Simulation summary

* tetragonal Ca1 Ge2 Pd1 Pt1 (space group I4̄m2, #119): PET-OMat-S (machine-learned potential) volume per atom 19.4 A^3/atom
* geikielite (magnesium titanate), -3% [0001] uniaxial strain: rigid-ion Morse (force field) volume per atom 10.4 A^3/atom [lab value: unstrained MgTiO3 (R-3): volume 10.26 Å³/atom (diffraction)]